Computed values

Within rev-vdW-DF2, Zr3S2Se2Te2 [P3m1, no. 156] is found to have a ΔHf of -1.1 eV/atom.
In experiments on AgGaTe2 (I-42d), the volume is 29.51 Å³/atom (diffraction). Within HSE06, AgGaTe2 [I-42d] is found to have a volume of 31 A^3/atom.
Within LDA, Mn4CoPtNi4 [P4/m, no. 83] (remark: not the ground state) is found to have a N(E) within ~0.2 eV of EF of 1.201 states/eV per atom, a spin polarization near EF of 25.05 % and a maximum atom-resolved spin moment of 2.729 μB.
Sc3CoIn [P63/mmc, no. 194] was studied in r2SCAN, where its N(E) within ~0.2 eV of EF equals 0.878 states/eV per atom.
Within HSE06, In3AuAl3Ge2 [P-62m, no. 189] (+1.2% biaxial strain in the (10-10) plane) is found to have a calculated E_gap of 0.0 eV.
Within r2SCAN, Na2ScSbSe2S2 [P2/m, no. 10] (remark: doubtful) is found to have an electron band mass of 0.78 m_0.
Ta2W2Co [I4/mmm] was studied in PBEsol+DMFT (remark: not the ground state), where its largest long-lived d-shell local moment in the paramagnetic state equals 0.755 μB, its largest instantaneous d-electron local moment equals 1.589 μB and its quasiparticle mass renormalisation equals 1.657.
Be4FeSn [F-43m, no. 216] was studied in B1WC, where its calculated minimum direct energy gap equals 1.088 eV.
Within TM, Pd2ScTe3 [P-3m1, no. 164] (remark: doubtful: it relaxed to a cell whose proportions differ from the given one's by over 8%) is found to have a volume of 23 A^3/atom.
Within PBEsol, Cd3Be5S4Se4 [P3m1, no. 156] is found to have a volume of 19 A^3/atom.
CdZn2Te3 [P3m1, no. 156] was studied in GW (G0W0 from PBE), where its calculated E_gap equals 1.7 eV.
PtCo4Ni3 [Pmm2] was studied in r2SCAN, where its N(E) within ~0.2 eV of EF equals 0.937 states/eV per atom, its spin polarization near EF equals -70.33 % and its maximum atom-resolved spin moment equals 1.974 μB.
CrIr3 [Pm-3m, no. 221] (-0.75% uniaxial strain along [111]) was studied in r2SCAN+SOC, where its net spin moment equals 0.3 Bohr magnetons per atom.
RaPtCl6 [R-3m] was studied in HSE06, where its calculated E_gap equals 3.0 eV.
HfV8Mo2W [P3m1] (at 5 GPa) was studied in r2SCAN, where its N(E) within ~0.4 eV of EF equals 0.688 states/eV per atom.
Within HSE06, dialuminum tritelluride [I41md, no. 109] is found to have an elastic tensor component C33 of 31.38 GPa, an elastic tensor component C44 of 14.23 GPa, a Hill-averaged Poisson ratio of 0.240, an aggregate compressional wave velocity VP of 2.987 km s⁻¹, a polycrystalline transverse sound velocity of 1.747 km s⁻¹ and a Debye temperature from elastic wave velocities of 174.9 K.